Simulation summary

formula & space group & case & experiment & method & remark & result \\
\hline
Eu3B2Se6 & No. 15 & - & - & PBE+U & - & magnetization M 1.91 Bohr magnetons per atom \\
IrNb3 & No. 223 & (001) plane strained biaxially by +1.2% & - & r2SCAN & - & energy relative to the unstrained structure 6.879 meV/atom; mean biaxial stress (tension positive) 5.701 GPa \\
In3P2As & No. 44 & - & - & PBEsol & - & bulk modulus B_0 63 GPa \\
NbVO4 & No. 65 & - & - & PBEsol & - & magnetization M 0.30 Bohr magnetons per atom \\
PbMgLi2 & No. 194 & - & - & PET-OMat-S (machine-learned potential) & without LO-TO splitting & highest-frequency Γ mode without LO–TO splitting 345 cm⁻¹ \\
Cd3Zn3S5Se & Cm & -0.5% biaxial strain in the (001) plane & - & PET-OMAD-S (machine-learned potential) & - & cell volume per atom 22.3 Å³ per atom \\
Cu2CoF6 & P-3m1 & - & - & PBE+U & - & cell volume per atom 12.2 Å³ per atom \\
OsMn2TbSi4 & No. 63 & - & - & PBE & 4f levels left out & calculated E_CBM − E_VBM over the mesh k-points only (may exceed the true E_g, taken as 0 if below 0.1 eV) 0.00 eV \\
orthorhombic silicon(IV) selenide & - & (100) plane strained biaxially by +3%, remaining dimensions unchanged & - & LDA & doubtful: it relaxed to a cell whose proportions differ from the given one's by over 8% & wavenumber of the lowest-lying optical phonon at the Brillouin zone centre (negative if imaginary) 50.61 cm⁻¹ \\
Si5C3Ge2 & No. 119 & under 4.5 GPa & - & GFN1-xTB (tight binding) & - & cell volume per atom 14.7 Å³ per atom \\
Mo2NbTaC2 & No. 156 & ordering with P3m1 symmetry, 40% of pairs unlike & - & AM05 & - & density of electronic states g(E) within roughly 0.4 eV on either side of the Fermi level 0.363 states/eV per atom \\
MoWO6 & No. 38 & - & - & rVV10 & - & formation energy per atom -2.17 eV per atom \\
PbTl2O3 & No. 63 & using the Cs2PbO3 cell parameters & - & PBEsol & - & mean nearest-neighbor separation 2.290 Å; mean distance between the thallium site and the 5 closest atoms 2.975 Å \\
Y2Rb2S3O & No. 6 & - & - & MS2 & doubtful & CBM effective mass 0.63 m₀ \\
beta-tin-type indium monoantimonide & - & (001) plane strained biaxially by +1% & - & LDA & - & density of electronic states g(E) within roughly 0.2 eV on either side of the Fermi level 0.427 states/eV per atom; mean magnitude of the group velocity on the Fermi surface 11.68 10⁵ m/s \\
AlScN2 & No. 123 & - & - & PBE & - & cell volume per atom 10.2 Å³ per atom \\
AlBC & No. 187 & - & - & r2SCAN & doubtful & c lattice constant 4.454 Å \\
CdZn3O4 & R3m & - & - & r2SCAN & - & D_calc 6.047 g/cm3; mean nearest-neighbor separation 1.983 Å; a 3.282 Å; c lattice constant 32.91 Å; mean distance between the cadmium site and the 4 closest atoms 2.160 Å \\
Co3Fe3Si2 & No. 160 & - & - & PBEsol & - & cell volume per atom 10.8 Å³ per atom \\
AlIn2Sc2N5 & No. 160 & (0001) plane strained biaxially by +1.2% & - & PBE & - & energy relative to the unstrained structure 4.413 meV/atom; mean biaxial stress (tension positive) 4.974 GPa \\
CdMg3O4 & No. 221 & (111) plane strained biaxially by -0.5% & - & r2SCAN & - & cell volume per atom 10.5 Å³ per atom \\
carbon dioxide (CO2) & No. 20 & - & - & HSEsol & - & calculated energy gap 9.04 eV \\
L12 PtFe3 & - & (001) plane strained biaxially by +2%, remaining dimensions unchanged & - & EAM (force field) & - & energy relative to the unstrained structure 9.277 meV/atom; mean biaxial stress (tension positive) 5.994 GPa \\
Zn5Cd5S2Te8 & No. 8 & (100) plane strained biaxially by +1% & - & PBEsol & - & cell volume per atom 29.4 Å³ per atom \\
PbSi11 & Cm & - & - & PET-MAD-S 1.6 (machine-learned potential) & - & cell volume per atom 21.5 Å³ per atom \\
pyrolusite (manganese(IV) oxide) & - & (001) plane strained biaxially by +2.4%, remaining dimensions unchanged & unstrained MnO2 (rutile, P42/mnm): ordered moment 2.34 μB (for Mn, neutron scattering) & PW91 & - & total DOS at the Fermi energy 0.255 states/eV per atom; maximum site-projected spin moment 2.422 Bohr magnetons \\
Ni5Lu & No. 191 & (11-20) plane strained biaxially by -2.4% & - & PBEsol & - & magnetization M 0.18 Bohr magnetons per atom \\
Re3VZrHf & No. 186 & (0001) plane strained biaxially by +1.5% & - & LAK & - & density of electronic states g(E) within roughly 0.4 eV on either side of the Fermi level 0.628 states/eV per atom \\
Mg7Li & P-6m2 & -0.5% biaxial strain in the (0001) plane & - & vdW-DF-C09 & - & density of electronic states g(E) within roughly 0.2 eV on either side of the Fermi level 0.385 states/eV per atom; energy relative to the unstrained structure 0.354 meV/atom; mean biaxial stress (tension positive) -0.417 GPa \\
PbGe3S4 & No. 6 & using the PbGe3Se4 cell parameters & - & r2SCAN & - & hole conductivity effective mass (directional harmonic mean) 1.744 m₀ \\
Mo2W2Se3Te5 & No. 6 & +1% uniaxial deformation along [010] & - & r2SCAN+rVV10 & - & density of electronic states g(E) within roughly 0.4 eV on either side of the Fermi level 0.268 states/eV per atom; energy relative to the unstrained structure 0.892 meV/atom; uniaxial stress σ (positive in tension) 1.092 GPa \\
tetragonal lanthanum oxide chloride & - & (100) plane strained biaxially by +1.5% & - & PBE & - & wavenumber of the lowest-lying optical phonon at the Brillouin zone centre (negative if imaginary) 93.28 cm⁻¹; average ε_∞ 4.248; directionally averaged long-wavelength refractive index 2.061 \\